When LiNbO3-type ZnSnO3 (R3c, rhombohedral) is calculated with PBEsol, the cell volume per atom is 11.3 Å³/atom.

When InCrO3 (R3c, rhombohedral) (under biaxial strain of -1% in the (11-20) plane) is calculated with PBE, the cell volume per atom is 11.2 Å³/atom.

We ran LDA on SbAs (R3m, rhombohedral) and found that its cell volume per atom is 24.7 Å³/atom. In experiments on SbAs (R-3m), the volume is 25.35 Å³/atom (diffraction).

We ran PBE on TaIrSi2 (Pmn21) and found that its cell volume per atom is 14.5 Å³/atom.